Calculated properties

Within r²SCAN+D3(BJ), Br3Si (R-3, #148) (remark: without LO-TO splitting) is found to have a highest Γ-point phonon frequency of 554 1/cm.
Within rev-vdW-DF2, Sb4Se3 (R-3m, #166) (+2% uniaxial strain along [1-100]) (remark: without LO-TO splitting) is found to have a highest Γ-point phonon frequency of 183 1/cm.
Within r2SCAN, AlCuTe2 (P-4m2, #115) (remark: without LO-TO splitting) is found to have a highest Γ-point phonon frequency of 347 1/cm.
ordered Ga0.4Al0.6P0.4Sb0.6 (R3m, #160) was studied in PBEsol (remark: without LO-TO splitting), where its highest Γ-point phonon frequency equals 374 1/cm.
IrMo2Si3 (P4/mmm, #123) (+1% biaxial strain in the (110) plane) was studied in r2SCAN (remark: without LO-TO splitting), where its highest Γ-point phonon frequency equals 363 1/cm.
Within HSE12s, A15 Ti3Ir (Pm-3n) (+3.6% biaxial strain in the (001) plane) (remark: without LO-TO splitting) is found to have a highest Γ-point phonon frequency of 373 1/cm.
Br4Cu2Zn (P-42m, #111) (at 3 GPa) was studied in PBEsol (remark: without LO-TO splitting), where its highest Γ-point phonon frequency equals 227 1/cm.
Within PET-OMAD-S (machine-learned potential), GaN6Sc2Y3 (Cmmm, #65) (remark: without LO-TO splitting) is found to have a highest Γ-point phonon frequency of 563 1/cm.
Within HSE06, Be3S3TeZn (R3m, #160) (remark: without LO-TO splitting) is found to have a highest Γ-point phonon frequency of 615 1/cm.
PSc2Sn (Cmcm, #63) was studied in HSE06 (remark: without LO-TO splitting), where its highest Γ-point phonon frequency equals 375 1/cm.
Within PBEsol, P2ScY2Zr (Immm, #71) (remark: without LO-TO splitting) is found to have a highest Γ-point phonon frequency of 277 1/cm.
Within SOGGA, BLi3N2 (P42/mnm, #136) (at 5 GPa) (remark: without LO-TO splitting) is found to have a highest Γ-point phonon frequency of 1735 1/cm.
H6IrK2Li (P-3m1, #164) was studied in PBEsol0+SOC (remark: without LO-TO splitting), where its highest Γ-point phonon frequency equals 2030 1/cm.
Within PBEsol, ScInS2 (R-3m) (remark: without LO-TO splitting) is found to have a highest Γ-point phonon frequency of 315 1/cm.
Within vdW-DF3-opt1, Al5Mn (P-62m, #189) (+1.5% biaxial strain in the (0001) plane) (remark: without LO-TO splitting) is found to have a highest Γ-point phonon frequency of 404 1/cm.
Co5MnNi2 (I4/mmm, #139) was studied in r2SCAN (remark: without LO-TO splitting), where its highest Γ-point phonon frequency equals 326 1/cm.
CaCdO2 (Pnma, #62) was studied in PBEsol (remark: without LO-TO splitting), where its highest Γ-point phonon frequency equals 578 1/cm.
Within r²SCAN+D3(BJ)-ATM, GeMg2O8Sn2 (C2, #5) (remark: without LO-TO splitting) is found to have a highest Γ-point phonon frequency of 709 1/cm.
Within r2SCAN, GeO3Zn (Amm2, #38) (+1.6% uniaxial strain along [010]) (remark: without LO-TO splitting) is found to have a highest Γ-point phonon frequency of 829 1/cm.
Within PET-OMAD-S (machine-learned potential), ordered PbZnSe1.5Te0.5 (R3m, #160) (remark: without LO-TO splitting) is found to have a highest Γ-point phonon frequency of 204 1/cm.
InPdRhY (F-43m, #216) was studied in HSE06 (remark: without LO-TO splitting), where its highest Γ-point phonon frequency equals 179 1/cm.
Within HSE12s, CoHfNiTa (Amm2, #38) (remark: without LO-TO splitting) is found to have a highest Γ-point phonon frequency of 242 1/cm.
Within PET-OMat-S (machine-learned potential), Ba2CaCl6 (P-62m) (remark: without LO-TO splitting) is found to have a highest Γ-point phonon frequency of 224 1/cm.
Within HSE06, FrGaO2 (I-42d, #122) (on the lattice of FrInO2) (remark: doubtful; without LO-TO splitting) is found to have a highest Γ-point phonon frequency of 690 1/cm.
Al2SeSn (I-42d, #122) was studied in r2SCAN (remark: without LO-TO splitting), where its highest Γ-point phonon frequency equals 347 1/cm.
O4ScV (P2/c, #13) was studied in PBEsol (remark: without LO-TO splitting), where its highest Γ-point phonon frequency equals 846 1/cm. Experiment gives O4ScV (I41/a) a highest zone-centre phonon of 826.1 cm⁻¹ (powder, Raman).
CuLiS (P63/mmc, #194) was studied in HSE03 (remark: without LO-TO splitting), where its highest Γ-point phonon frequency equals 359 1/cm.
Within PBEsol, KSrZr2O6 (P4/mmm) (remark: without LO-TO splitting) is found to have a highest Γ-point phonon frequency of 755 1/cm.
S2Ti (Pa-3, #205) was studied in r2SCAN (remark: without LO-TO splitting), where its highest Γ-point phonon frequency equals 328 1/cm.
GaLi2Te4Tl (I-4, #82) was studied in r2SCAN (remark: without LO-TO splitting), where its highest Γ-point phonon frequency equals 329 1/cm.
CoPSe (P213, #198) (on the lattice of RhPSe) was studied in HSEsol+SOC (remark: without LO-TO splitting), where its highest Γ-point phonon frequency equals 390 1/cm.
Within rVV10, Ge2Se6Te (C2/m, #12) (on the lattice of Sn2TeSe6) (remark: without LO-TO splitting) is found to have a highest Γ-point phonon frequency of 223 1/cm.